Simulation summary

## Ba₃AsCl₃ in Pm3̄m
r2SCAN+D3(BJ) results
volume: 38.2 Å³ per atom

## Cs2KAuF6 in Fm-3m
rev-vdW-DF2 results
remark: doubtful: a missing or small moment may come from starting with too little spin, or none
density of states within about 0.2 eV of the Fermi level: 1.042 states/eV per atom

## ZrSn₃S₄Se₄ in P3m1
HSE06+D3(BJ) results
remark: doubtful
hole mass (harmonic mean over directions): 1.232 m_e

## PdCu3 in Cmcm, on the lattice of PdZn3
GGA-PBEsol results
electron-phonon coupling constant λ: 0.166
electrons' mean free path at 300 K: 21.12 nm

## ordered Cu₂CdSi₀.₅Ge₀.₅S₄ in Pm
r2SCAN+D3(BJ)-ATM results
hole mass (harmonic mean over directions): 0.600 m_e
energy of mixing from Cu2CdSiS4 and Cu2CdGeS4 in the Pmn21 structure: 0.740 meV/atom

## WNi₃ in Pm3̄n
EAM (force field) results
bulk modulus: 187 GPa

## MgCdCu2O4 in R3m
r2SCAN+rVV10 results
remark: doubtful: it includes the strain energy of another functional's geometry
formation energy: -1.24 eV per atom

## TeP₂O₆F₂ in P3̄, -0.5% biaxial strain in the (0001) plane
rVV10 results
lowest optical phonon at the zone centre (negative if imaginary): 49.46 cm⁻¹

## hexagonal Al₄SiC₄, +0.75% uniaxial strain along [11-20]
AM05 results
calculated band gap: 0.91 eV
measured: unstrained Al4SiC4 (hexagonal, P63mc): band gap 2.4 eV (single crystal, UV-Vis-NIR transmittance)

## ordered Zr₂Sn₀.₅Ge₀.₅ in Imma
optPBE-vdW results
calculated band gap: 0.00 eV

## As₄O₇ in P1̄
HSE06 results
bulk modulus: 24 GPa

## BaCdCu₂Zn in I4̄m2, on the lattice of BaCdAu2Zn
GGA-PBEsol results
remark: doubtful: it relaxed to a cell whose proportions differ from the given one's by over 8%; without LO-TO splitting
highest zone-center phonon frequency: 124 cm⁻¹

## shandite-type Ni₃In₂Se₂, -0.75% biaxial strain in the (11-20) plane
r2SCAN+rVV10 results
volume: 16.7 Å³ per atom

## ordered PtSe₁.₅Te₀.₅ in P3m1, at 1 GPa
HSE06+D3(BJ) results
density of states within about 0.2 eV of the Fermi level: 0.217 states/eV per atom

## Sc3Pt2 in P-3m1
r²SCAN results
lattice constant a: 4.560 Å
lattice constant c: 5.634 Å
density: 8.593 g/cm³
mean distance to the nearest neighbour: 2.773 Å

## MgAgAsO₄ in Cmcm
HSE06 results
calculated band gap: 2.93 eV